Calculated properties

Compound; Symmetry; Case; Method; Remark; Result; measured
Fe2BaPAs; I4mm; under uniaxial strain of +1.5% in the [100] direction; PET-OMat-S (machine-learned potential); without LO-TO splitting; highest Γ-point phonon frequency 401 cm⁻¹; -
NiAs-type barium oxide; -; -; HSE06+BSE; -; index of refraction at 589 nm (excitons included) 2.102; BaO (Fm-3m): refractive index 1.98 (at 589 nm, made by fusion)
RbCa2Cl5; Immm; at 6 GPa; GGA-PBEsol; -; theoretical E_gap 4.23 eV; -
ordered Ba0.25Sr0.5Ca0.25Se0.5S0.5; P2/m; -; PET-OMat-S (machine-learned potential); -; formation energy -2.03 eV per atom; -
PtZr2S3Se3; P3m1; -; GGA-PBEsol; doubtful: it includes the strain energy of another functional's geometry; formation energy -1.11 eV per atom; -
GdSiO; C2/m; -; r2SCANh; -; theoretical E_gap 1.20 eV; -
8H-ZnS; P63mc; -3.6% biaxial strain in the (10-10) plane; Stillinger-Weber (force field); -; volume per atom 19.3 Å3/atom; unstrained ZnS (8-layer polytype, P63mc): volume 19.71 Å³/atom (diffraction)
Al2In2NSb3; R3m; -; MACE-MPA-0 (machine-learned potential); -; volume per atom 27.2 Å3/atom; -
lithium silicide Li2Si; R-3m; -; r²SCAN; -; bulk resistivity at room temperature 17.7 μΩ·cm; -
barium zirconium vanadium oxide BaZrV2O8; P-3m1; -; HISS+SOC; -; "theoretical Eg^dir 5.453 eV; VRH shear modulus G 31.39 GPa; polycrystalline Young's modulus (Hill) 82.29 GPa; elastic stiffness constant C11 140.1 GPa; elastic stiffness constant C12 69.35 GPa; elastic stiffness constant C13 38.31 GPa"; -
rubidium aluminum bromide RbAlBr6; P1; -; mBEEF; -; volume per atom 40.6 Å3/atom; -
ordered Mg0.5Cd0.5In2O4; F-43m; -; PET-MAD-S 1.6 (machine-learned potential); -; "average κL at room temperature 11.91 W/mK; orientation-averaged phonon thermal conductivity at room temperature for isotopically pure material 11.99 W/mK"; -
ordered KCuSe0.25S0.75; Imm2; under biaxial strain of -1.2% in the (010) plane; r²SCAN; -; "E(ε) − E(0) 3.091 meV atom⁻¹; average in-plane stress (σxx + σyy)/2 (tensile > 0) -1.899 GPa"; -
magnesium palladium antimonide Mg2Pd3Sb; P-3m1; under biaxial strain of +2.4% in the (0001) plane; vdW-DF; -; volume per atom 18.6 Å3/atom; -
ZrPtNiGa; P-6m2; -; GGA-PBEsol; -; compression modulus 180 GPa; -
cadmium mercury zinc sulfide Cd3HgZn2S6; P3m1; -; Stillinger-Weber (force field); without LO-TO splitting; highest Γ-point phonon frequency 445 cm⁻¹; -
ordered In0.5Al0.5P0.5As0.5; Pmm2; -; r²SCAN; -; "density ρ 4.252 g/cm3; mean NN distance 2.456 Å; a-axis lattice constant 4.072 Å; b-axis lattice constant 4.099 Å; c-axis length 5.796 Å; mean bond length between the Al site and its 4 nearest neighbours 2.433 Å"; -
MgLi2SiSe4; I-4; -; LDA; -; volume per atom 22.7 Å3/atom; -
PtCs2Cl2Br2; Pmm2; under biaxial strain of -1% in the (001) plane; HSE; -; lowest ω_opt(Γ) (< 0 if imaginary) 47.05 cm⁻¹; -
molybdenum vanadium boride MoVB4; P6/mmm; -; PET-MAD-S 1.6 (machine-learned potential); -; compression modulus 219 GPa; -
Y2PdSn3 intermetallic; Cm; -; r²SCAN; -; "electronic density of states near the Fermi level (within about 0.2 eV) 0.558 states/eV per atom; ħω_p (directional average) 3.025 eV; direction-averaged resistivity scaling figure of merit (ρ0λ) 21.67 10⁻¹⁶ Ω m²"; -
ordered NbAs0.25P0.75; C2; under biaxial strain of +1.5% in the (001) plane; HSE12s; -; "electronic density of states near the Fermi level (within about 0.2 eV) 0.089 states/eV per atom; E(ε) − E(0) 10.08 meV atom⁻¹; average in-plane stress (σxx + σyy)/2 (tensile > 0) 6.513 GPa"; -
CdI2Cl; C2; -; LDA; -; formation energy -0.81 eV per atom; -
PdAuZn intermetallic; I4mm; -; AM05; -; "electronic density of states near the Fermi level (within about 0.2 eV) 0.282 states/eV per atom; mean Fermi velocity ⟨vF⟩ 9.192 10⁵ m/s"; -
rhodium cobalt phosphide RhCoP; P4/nmm; -; PBEsol+DMFT; -; "highest long-lived on-site d-electron moment in the paramagnetic (PM) phase 0.192 μB; largest instantaneous d-electron local moment 1.379 μB; mass enhancement m*/m 1.303"; -
potassium thallium sulfide KTlS2; P-6m2; fixed RbTlS2 cell; SCAN; -; theoretical Eg^dir 1.758 eV; -
hafnium selenide HfSe; P-6m2; -; HSE; without LO-TO splitting; highest Γ-point phonon frequency 221 cm⁻¹; -
Co3Ag2Cu3 intermetallic; P3m1; -; HSE; -; magnetic moment per atom 0.74 μB per atom; -
Li2ZnBr2Cl2; Cmm2; -; r2SCAN+D3(BJ); -; εs 4.8; -
RhAlCu6; P4/mmm; -; GAM; -; formation energy -0.09 eV per atom; -
Y2MgGeN4; I-42m; -; vdW-DF-cx; -; formation energy -1.21 eV per atom; -
Cs5AuBr4; I4/mmm; -; HISS; -; theoretical E_gap 3.29 eV; -